Simulation summary

PET-MAD-S 1.6 (machine-learned potential) run on AlAs3BGa (C2221) finished: E_f = -0.3 eV/atom
HSE12 run on CuIn2Pd5 (I4/mmm) finished: mean atomic volume = 16 Å³/atom
DFT-HSE06 run on SrCuO2 (Cmcm), +1.2% shear strain between [010] and [001] finished: mean density of states in a window of roughly ±0.2 eV centred on EF = 0.129 states/eV per atom, strain energy Es = 0.508 meV/atom, shear stress τ = 0.948 GPa
DFT-HSE06 run on Al3Au2 (P-3m1) finished: theoretical band gap = 0.0 eV
DFT-r2SCAN run on CN3VW3 (P3m1) finished: mean density of states in a window of roughly ±0.2 eV centred on EF = 0.416 states/eV per atom
DFT-r2SCAN run on Bi2O2Se (I4/mmm), +2% biaxial strain in the (100) plane (remark: without LO-TO splitting) finished: highest optical phonon frequency at Γ = 425 cm⁻¹
DFT-r2SCAN run on Sr2SnO4 (Pbam) finished: E_f = -2.6 eV/atom
MS-B86bl run on PdSi5V4 (P4/mmm) finished: mean density of states in a window of roughly ±0.2 eV centred on EF = 0.879 states/eV per atom
DFT-r2SCAN run on Au2Rb2Te4Th (C2/m), at the lattice parameters of K2ThAu2Te4 finished: lowest zone-centre optic mode frequency (negative when imaginary) = 19.25 cm⁻¹
PBEsol+DMFT run on CrF6Y (R-3), biaxially strained by -4.5% in the (0001) plane, cell otherwise fixed finished: largest long-lived d-shell local moment in the paramagnetic state = 2.934 Bohr magnetons, instantaneous d-shell moment (maximum over sites) = 3.018 Bohr magnetons
HSE06+BSE run on wurtz-stannite Cu2MgS4Si finished: refractive index n at 589 nm with electron-hole interaction = 2.635
DFT-r2SCAN run on Al3Ir2Rh (Cmmm), under biaxial strain of +1% in the (001) plane finished: mean atomic volume = 13 Å³/atom
DFT-PBEsol run on Ag2CuAl3 (P-3m1), on the lattice of Pd2CuAl3 finished: mean density of states in a window of roughly ±0.2 eV centred on EF = 0.324 states/eV per atom, Drude plasma energy ħω_p averaged over directions = 6.506 eV, basal-plane Drude plasma energy ħω_p = 6.530 eV, intraband plasma energy for polarisation parallel to the c axis = 6.457 eV, direction-averaged resistivity scaling figure of merit (ρ0λ) = 10.62 10⁻¹⁶ Ω m², in-plane ρ0 × λ (⊥ c) = 10.49 10⁻¹⁶ Ω m²
rVV10 run on β-As2Te3 (R-3m), -4.5% uniaxial strain parallel to [0001] finished: mean atomic volume = 29 Å³/atom [observed: unstrained As2Te3 (C2/m): volume 28.45 Å³/atom (diffraction)]
DFT-PBEsol run on OPtSc3 (Pm-3m) finished: Drude plasma energy ħω_p averaged over directions = 3.982 eV, direction-averaged resistivity scaling figure of merit (ρ0λ) = 9.480 10⁻¹⁶ Ω m², Hill-averaged Poisson ratio = 0.335, longitudinal sound speed in the polycrystalline material = 5.345 km/s, S-wave velocity of the polycrystalline material = 2.665 km/s, Debye temperature ΘD from the average sound velocity = 355.9 K
PBEsol+DMFT run on Cr2MnMo (R-3m) finished: largest long-lived d-shell local moment in the paramagnetic state = 0.888 Bohr magnetons, instantaneous d-shell moment (maximum over sites) = 2.232 Bohr magnetons, quasiparticle mass enhancement = 1.547